First-principles data

Q: What does HSEsol give for NaGe3P3 (space group Pmc21)?
A: The average volume per atom is 22.2 Å^3/atom.
As measured, it has a volume of 22.51 Å³/atom (93 K, diffraction).

Task: estimate the r2SCAN+rVV10 result for epsilon-FeSi.
Answer: average volume per atom 10.9 Å^3/atom

Task: estimate the RPBE result for LaPd2As2 (space group I4/mmm).
Answer: average volume per atom 20.4 Å^3/atom

Task: estimate the r2SCAN0 result for SrB6 (space group Pm-3m).
Answer: average volume per atom 10.4 Å^3/atom